FeNiO2 [P4/mmm] ((001) plane strained biaxially by -0.75%) was studied in PBE, where its lattice constant a equals 3.027 Å, its lattice constant c equals 4.255 Å, its density equals 6.242 g/cm³, its mean distance to the nearest neighbour equals 2.128 Å, its shortest distance from Fe to its first shell of neighbours equals 2.128 Å and its longest distance from Fe to its first shell of neighbours equals 2.140 Å.
Hf2SeSF4 [P4/mmm] was studied in PBE, where its lattice constant a equals 4.178 Å, its lattice constant c equals 19.92 Å, its density equals 5.197 g/cm³ and its mean distance to the nearest neighbour equals 2.188 Å.
wurtzite MgTe (under 1 GPa pressure) was studied in PBEsol, where its lattice constant a equals 4.519 Å, its lattice constant c equals 7.343 Å, its density equals 3.885 g/cm³, its mean distance to the nearest neighbour equals 2.761 Å, its shortest distance from Mg to its first shell of neighbours equals 2.761 Å and its longest distance from Mg to its first shell of neighbours equals 2.767 Å. Experiment gives MgTe (wurtzite, P63mc) at ambient pressure a = 4.54, c = 7.39 Å (298 K) and a density of 3.85 g/cm³.
Within PBE, MnFe2Ni9 [P4/mmm] is found to have a lattice constant a of 3.553 Å, a lattice constant c of 10.65 Å, a density of 8.585 g/cm³ and a mean distance to the nearest neighbour of 2.494 Å.
Within PBE, Al4Te2SeS [Pm] is found to have a lattice constant a of 6.158 Å, a lattice constant b of 3.977 Å, a lattice constant c of 9.523 Å, a density of 3.377 g/cm³, a mean distance to the nearest neighbour of 2.501 Å and a β of the conventional cell of 90.95 °.
Within PBEsol, YFe2Si2 [I4/mmm] ((001) plane strained biaxially by +2%) is found to have a lattice constant a of 3.997 Å, a lattice constant c of 9.314 Å, a density of 5.730 g/cm³, a mean distance to the nearest neighbour of 2.425 Å, a shortest distance from Fe to its first shell of neighbours of 2.265 Å and a longest distance from Fe to its first shell of neighbours of 2.265 Å. In experiments on unstrained YFe2Si2 (I4/mmm), a = 3.923, c = 9.951 Å (powder X-ray diffraction).
Sn3Ge3Si4 [Imm2] ((001) plane strained biaxially by +1.5%) was studied in PBE, where its lattice constant a equals 4.204 Å, its lattice constant b equals 4.234 Å, its lattice constant c equals 29.39 Å, its density equals 4.357 g/cm³, its mean distance to the nearest neighbour equals 2.528 Å and its shortest distance from Ge to its first shell of neighbours equals 2.488 Å.
Within PBEsol, trigonal YOF is found to have a lattice constant a of 3.761 Å, a lattice constant c of 18.74 Å, a density of 5.378 g/cm³, a mean distance to the nearest neighbour of 2.296 Å, a shortest distance from F to its first shell of neighbours of 2.407 Å and a longest distance from F to its first shell of neighbours of 2.693 Å. Experiment gives it a = 3.797, c = 18.89 Å (rhombohedral, hexagonal axes, stoichiometric) and a density of 5.23 g/cm³ (rhombohedral, powder, X-ray density, X-ray diffraction).
Sb2Se2Te [R-3m] was studied in PBE+D3(BJ), where its lattice constant a equals 4.109 Å, its lattice constant c equals 28.59 Å, its density equals 6.305 g/cm³, its mean distance to the nearest neighbour equals 2.880 Å, its shortest distance from Se to its first shell of neighbours equals 2.817 Å and its longest distance from Se to its first shell of neighbours equals 2.817 Å. Measurements on Sb2Se2Te (R-3m) find a = 4.105 Å (tetradymite type).
Within PBEsol, NbVO5 [Pnma] is found to have a lattice constant a of 11.90 Å, a lattice constant b of 5.552 Å, a lattice constant c of 6.979 Å, a density of 3.225 g/cm³, a mean distance to the nearest neighbour of 1.761 Å and a shortest distance from V to its first shell of neighbours of 1.691 Å.
Hf2TiWO8 [Pmmm] was studied in PBEsol, where its lattice constant a equals 3.068 Å, its lattice constant b equals 6.705 Å, its lattice constant c equals 6.789 Å, its density equals 8.521 g/cm³, its mean distance to the nearest neighbour equals 2.016 Å and its shortest distance from O to its first shell of neighbours equals 1.988 Å.
V6Cu2CO [P4/mmm] was studied in PBE, where its lattice constant a equals 3.925 Å, its lattice constant c equals 7.834 Å, its density equals 6.338 g/cm³, its mean distance to the nearest neighbour equals 2.122 Å, its shortest distance from O to its first shell of neighbours equals 1.959 Å and its longest distance from O to its first shell of neighbours equals 1.963 Å.
Zr2Ti2NbN5 [C2/m] was studied in r2SCAN, where its lattice constant a equals 10.37 Å, its lattice constant b equals 3.128 Å, its lattice constant c equals 7.698 Å, its density equals 6.765 g/cm³, its mean distance to the nearest neighbour equals 2.153 Å and its β of the conventional cell equals 119.8 °.
SnGe9 [Imm2] ((100) plane strained biaxially by -3%) was studied in r2SCAN, where its lattice constant a equals 4.141 Å, its lattice constant b equals 19.78 Å, its lattice constant c equals 5.591 Å, its density equals 5.601 g/cm³, its mean distance to the nearest neighbour equals 2.424 Å and its shortest distance from Sn to its first shell of neighbours equals 2.568 Å.
Zn6B2C3O3 [Pmm2] (under 9 GPa pressure) was studied in PBE, where its lattice constant a equals 3.015 Å, its lattice constant b equals 6.418 Å, its lattice constant c equals 7.609 Å, its density equals 5.616 g/cm³, its mean distance to the nearest neighbour equals 1.733 Å and its shortest distance from C to its first shell of neighbours equals 1.408 Å.
Within PBE, YCo6Ge6 [Cmcm] is found to have a lattice constant a of 7.858 Å, a lattice constant b of 17.63 Å and a lattice constant c of 5.099 Å.
CoFe [Cmme] was studied in PBE, where its lattice constant a equals 2.815 Å, its lattice constant b equals 4.029 Å, its lattice constant c equals 8.036 Å, its density equals 8.364 g/cm³ and its mean distance to the nearest neighbour equals 2.442 Å. As measured, CoFe (phase not stated) has a density of 8.3 g/cm³ (Permendur, nominal 50% Co).
Within r2SCAN, LaLuSi2O7 [C2] is found to have a lattice constant a of 7.051 Å, a lattice constant b of 9.055 Å, a lattice constant c of 4.723 Å, a density of 5.404 g/cm³, a mean distance to the nearest neighbour of 1.747 Å and a β of the conventional cell of 100.8 °.
Ti2Se3Te [P3m1] (-1% biaxial strain in the (0001) plane) was studied in PBE+D3(BJ), where its lattice constant a equals 3.457 Å, its lattice constant c equals 12.79 Å, its density equals 5.775 g/cm³, its mean distance to the nearest neighbour equals 2.586 Å, its shortest distance from Ti to its first shell of neighbours equals 2.512 Å and its longest distance from Ti to its first shell of neighbours equals 2.799 Å.
Within PBEsol, Ni3Sb2PCl [C2] (-2% uniaxial strain along [001]) is found to have a lattice constant a of 10.90 Å, a lattice constant b of 7.794 Å, a lattice constant c of 7.534 Å, a density of 7.014 g/cm³, a mean distance to the nearest neighbour of 2.299 Å and a shortest distance from Ni to its first shell of neighbours of 2.138 Å.
Within PBE, Ba3TaTi2O9 [P4/mmm] is found to have a lattice constant a of 4.066 Å, a lattice constant c of 12.29 Å, a density of 6.803 g/cm³, a mean distance to the nearest neighbour of 2.172 Å, a shortest distance from Ti to its first shell of neighbours of 1.972 Å and a longest distance from Ti to its first shell of neighbours of 2.172 Å.
Within r2SCAN, Be2C [Fm-3m] (-1.5% uniaxial strain along [111]) is found to have a lattice constant a of 4.305 Å, a density of 2.502 g/cm³, a mean distance to the nearest neighbour of 1.841 Å, a shortest distance from Be to its first shell of neighbours of 1.841 Å, a longest distance from Be to its first shell of neighbours of 1.872 Å and a mean transverse strain of 0.179 %. When unstrained Be2C (CaF2 type, Fm-3m) is measured, a = 4.34 Å. When unstrained Be2C (Fm-3m) is measured, the density is 2.4 g/cm³.
Within PBE+D3(BJ), HfZrSn2S8 [Pm] ((001) plane strained biaxially by -2%) is found to have a lattice constant a of 8.381 Å, a lattice constant b of 3.568 Å, a lattice constant c of 8.817 Å, a density of 4.830 g/cm³, a mean distance to the nearest neighbour of 2.531 Å and a shortest distance from S to its first shell of neighbours of 2.510 Å.
Within r2SCAN, Ti2CuAl [P4/mmm] ((001) plane strained biaxially by -0.5%) is found to have a lattice constant a of 2.802 Å, a lattice constant c of 15.29 Å, a density of 5.151 g/cm³, a mean distance to the nearest neighbour of 2.728 Å, a shortest distance from Cu to its first shell of neighbours of 2.682 Å and a longest distance from Cu to its first shell of neighbours of 2.802 Å.